DFT results

Experiment gives unstrained GaN (F-43m) a highest zone-centre phonon of 552 cm⁻¹. When B1 gallium nitride ((001) in-plane biaxial strain of -1.5%) is calculated with GFN1-xTB (tight binding) (remark: without LO-TO splitting), the top optical phonon is 160 cm⁻¹. When Li5BiO (space group F-43m) is calculated with DFT (PBEsol), the energy of formation is -0.91 eV per atom. When monoclinic zinc tungstate is calculated with DFT (PBEsol) (remark: doubtful), the hole mass (harmonic mean over directions) is 2.140 m_e. We ran MACE-MPA-0 (machine-learned potential) on AgCd2AlTe4 (space group Amm2) and found that its bulk modulus is 35 GPa. We ran DFT (PBEsol) on SnCSi2O8 (space group C2) and found that its calculated band gap is 2.79 eV. When delta-titanium nitride is calculated with DFT-LDA, the density of states within about 0.2 eV of the Fermi level is 0.392 states/eV per atom and the mean Fermi velocity is 7.465 10⁵ m/s. We ran PET-OMAD-S (machine-learned potential) on ZrSiC2 (space group P3m1) and found that its bulk modulus is 162 GPa. We ran PBEsol0 on YSc2N3 (space group P-3m1) (remark: doubtful: the step to a band edge, which was taken from another method's bands, may not hold here) and found that its calculated smallest direct gap is 2.414 eV. We ran DFT (PBE) on VIrS4 (space group P21/c) (at 5 GPa) and found that its volume is 15.3 Å³ per atom. We ran GW (G0W0@PBE) on SnGe3SSe3 (space group Pm, No. 6) (uniaxial [001] strain of +1.5%) and found that its calculated band gap is 0.82 eV. We ran DFT (PBE) on NiGeAs (space group F-43m, No. 216) (remark: without LO-TO splitting) and found that its top optical phonon is 174 cm⁻¹. When VHfO4 (space group P4/mmm, No. 123) (P = 6 GPa) is calculated with DFT (PBEsol), the lattice constant a is 3.428 Å, the lattice constant c is 4.821 Å, the density is 8.599 g/cm³, the mean distance to the nearest neighbour is 2.074 Å, the shortest distance from O to its first shell of neighbours is 2.064 Å and the longest distance from O to its first shell of neighbours is 2.522 Å. When a sheet of C (carbon) is calculated with DFT-LDA (remark: without LO-TO splitting), the top optical phonon is 1601 cm⁻¹. When Ta2HfNiO8 (space group P2, No. 3) is calculated with MACE-MPA-0 (machine-learned potential), the bulk modulus is 171 GPa. As measured, InN (P63mc) has a C12 of 104 GPa (298 K). As measured, InN (P63mc) has a C11 of 225 GPa (film, grazing-incidence inelastic x-ray scattering), a C13 of 108 GPa (film, grazing-incidence inelastic x-ray scattering) and a C33 of 265 GPa (film, grazing-incidence inelastic x-ray scattering). When wurtzite indium nitride is calculated with GFN1-xTB (tight binding), the shear modulus (Hill average) is 28.58 GPa, the Young's modulus (Hill average) is 76.28 GPa, the elastic constant C11 is 118.8 GPa, the elastic constant C12 is 56.97 GPa, the elastic constant C13 is 52.33 GPa and the elastic constant C33 is 130.9 GPa. We ran WC on Sn3MoS8 (space group R-3m, No. 166) (remark: not the ground state) and found that its density of states within about 0.4 eV of the Fermi level is 0.433 states/eV per atom, its spin polarisation near the Fermi level is 24.21 % and its largest spin moment on one atom is 0.981 μB.